First-principles data

At the PBEsol level, RuSi2 [Fm-3m] shows a volume per atom of 15 Å^3/atom.

At the PET-MAD-S 1.6 (machine-learned potential) level, Ba2ZrPbO6 [P4/mmm] shows a shear modulus (VRH average) of 86.36 GPa, a Young's modulus (Voigt–Reuss–Hill average) of 213.5 GPa, an elastic constant C11 of 273.4 GPa, an elastic constant C12 of 64.78 GPa, an elastic constant C13 of 66.12 GPa and an elastic constant C33 of 272.8 GPa.

In the lab, unstrained OsSb2 (Pnnm) shows a volume of 21.24 Å³/atom (298 K, diffraction). At the PET-OMat-S (machine-learned potential) level, marcasite-type OsSb2 ([100] axis strained uniaxially by +2%) shows a volume per atom of 22 Å^3/atom.

According to PBEsol+D3(BJ), C [Fd-3m] (+1% (110) biaxial strain) has a lowest zone-center optical phonon frequency (negative if imaginary) of 1281 cm^-1.

According to PBE, FeCoNi [P3m1] (+1% (0001) biaxial strain) has an out-of-plane strain ε⊥ for the (0001) orientation of -0.658 %.

At the PET-MAD-S 1.6 (machine-learned potential) level, ordered Hf0.5Zr0.5N [P-6m2] shows an energy relative to the C2/m ordering of -2.394 meV per atom.

At the MACE-MPA-0 (machine-learned potential) level, YTiGe [P4/nmm] shows a ΔHf of -0.7 eV per atom.

According to PBE, Mg3P2 [P-3m1] has a hole eff. mass (directional harmonic avg.) of 0.306 m₀.

At the r2SCAN level, a freestanding sheet of SnS (ε_biax = +1.5% in plane) (remark: doubtful: it relaxed to a cell whose proportions differ from the given one's by over 8%) shows a total energy per atom referenced to zero strain of 2.546 meV per atom and a mean normal membrane stress (tension positive) of 0.582 N/m.

At the HSE06 level, TiCl4 [P2/c] (-2.4% (001) biaxial strain) shows a theoretical minimum vertical band gap of 3.771 eV.

At the PBE level, Ag2CuSn [Pmn21] (-3.6% (001) biaxial strain) shows a DOS near EF (about ±0.2 eV) of 0.265 states/eV per atom, a total energy per atom referenced to zero strain of 12.89 meV per atom and an average in-plane stress (tensile positive) of -2.888 GPa.

According to optB88-vdW, wurtzite-derived ZnSiN2 (+1.5% strain along the [100] axis, no transverse cell relaxation) has a hole eff. mass (directional harmonic avg.) of 1.171 m₀, a total energy per atom referenced to zero strain of 2.425 meV per atom and a uniaxial stress σ (positive in tension) of 5.223 GPa.

According to r²SCAN+D4, AgAuO [Cmme] ([100] axis strained uniaxially by +2.4%) has a hole eff. mass (directional harmonic avg.) of 0.352 m₀, a total energy per atom referenced to zero strain of 0.851 meV per atom and a uniaxial stress σ (positive in tension) of 0.651 GPa.

At the PBEsol level, KLaSn2O6 [P4/mmm] ([001] axis strained uniaxially by +1.5%) shows a total energy per atom referenced to zero strain of 2.152 meV per atom and a uniaxial stress σ (positive in tension) of 3.550 GPa.

Experiment gives LaFeO3 (orthorhombic perovskite, Pnma) a saturation moment per atom of 0.0088 μB (single crystal, in a saturating field, weak ferromagnetic moment of canted antiferromagnet, bulk). According to PBEsol, LaFeO3 [Pm-3m] has a magnetic moment of 0.6 μB per atom.

According to r²SCAN+D3(BJ), Nb2WMoS8 [Pmm2] (-1% biaxial strain in the (010) plane) has a cell parameter a of 3.227 angstrom, a b-axis lattice constant of 12.21 angstrom, a lattice constant c of 5.593 angstrom, a density ρ of 5.442 g/cm³, a mean NN distance of 2.411 angstrom and a shortest W–X distance (X in the first shell) of 2.399 angstrom.